Calculated properties

[r2SCAN+D3(BJ)] HfTaSnS6 in P3m1: DOS within ~0.2 eV of EF = 0.249 states/eV per atom
[mBEEF] AgBi2 in P-3m1: DOS within ~0.2 eV of EF = 0.588 states/eV per atom, ⟨vF⟩ = 8.138 10⁵ m/s
[MGGAC] FeRh4AuGa2 in #123: DOS within ~0.2 eV of EF = 0.436 states/eV per atom, spin polarisation of the electronic states near the Fermi level = -49.25 %, largest atomic spin magnetic moment = 3.447 Bohr magnetons
[r2SCAN+SOC] KReBr6 in #148: DOS within ~0.2 eV of EF = 0.513 states/eV per atom, largest atomic spin magnetic moment = 1.718 Bohr magnetons, maximum absolute local orbital moment = 0.091 Bohr magnetons
[r2SCAN meta-GGA] Ta4Pd3Au in #6, +1% (100) biaxial strain: DOS within ~0.2 eV of EF = 0.606 states/eV per atom
[r2SCAN meta-GGA] RuNi2Cu3 in Pm, +2% biaxial strain in the (010) plane, other dimensions held: DOS within ~0.2 eV of EF = 1.052 states/eV per atom, total energy per atom referenced to zero strain = 13.10 meV atom⁻¹, avg. in-plane stress (+ = tension) = 8.536 GPa
[vdW-DF-C09] Fe7Ni in #65: DOS within ~0.2 eV of EF = 1.002 states/eV per atom, spin polarisation of the electronic states near the Fermi level = 19.88 %, largest atomic spin magnetic moment = 2.332 Bohr magnetons
[r2SCAN meta-GGA] HfV4Mo in #65: DOS within ~0.2 eV of EF = 1.146 states/eV per atom, Voigt–Reuss–Hill shear modulus = 61.34 GPa, Hill-averaged Young's modulus = 164.8 GPa, Voigt-Reuss-Hill Poisson ratio ν_VRH = 0.344, longitudinal acoustic velocity (polycrystalline average) = 5.414 km s⁻¹, polycrystalline shear wave velocity = 2.642 km s⁻¹
[AM05] La3Li2Sn2 in #71, -2.4% (001) biaxial strain: DOS within ~0.2 eV of EF = 1.062 states/eV per atom
[r2SCAN meta-GGA] RuCu2Al4 in #65: DOS within ~0.2 eV of EF = 0.266 states/eV per atom, Voigt–Reuss–Hill shear modulus = 86.06 GPa, Hill-averaged Young's modulus = 214.9 GPa, Voigt-Reuss-Hill Poisson ratio ν_VRH = 0.249, longitudinal acoustic velocity (polycrystalline average) = 6.791 km s⁻¹, polycrystalline shear wave velocity = 3.928 km s⁻¹
[HSE06 hybrid DFT] TaIr in #62, lattice fixed to that of TaCo: DOS within ~0.2 eV of EF = 0.288 states/eV per atom
[DFT-LDA] Fe3Ge2 in #166, two-up, one-down spin sequence: DOS within ~0.2 eV of EF = 1.513 states/eV per atom, spin polarisation of the electronic states near the Fermi level = 1.42 %, largest atomic spin magnetic moment = 1.487 Bohr magnetons, energy relative to the FM-initialized state = 163.9 meV per Fe atom
[vdW-DF2] Hf5Pd in Cmmm: DOS within ~0.2 eV of EF = 1.375 states/eV per atom
[HSE06 hybrid DFT] Co2B in #140 (remark: doubtful: the cells may differ in a second way, such as a distortion that only some of them made, so their differences needn't come from the stated change): DOS within ~0.2 eV of EF = 0.203 states/eV per atom, spin polarisation of the electronic states near the Fermi level = -23.42 %, largest atomic spin magnetic moment = 1.659 Bohr magnetons; vs expt.: ordered moment 0.764 μB (for Co, saturation magnetization)
[r2SCAN meta-GGA] WCrIr6 in #123: DOS within ~0.2 eV of EF = 0.601 states/eV per atom, spin polarisation of the electronic states near the Fermi level = 46.22 %, largest atomic spin magnetic moment = 2.771 Bohr magnetons
[optB88-vdW] TaPtS4 in P2/m, at 2 GPa: DOS within ~0.2 eV of EF = 0.566 states/eV per atom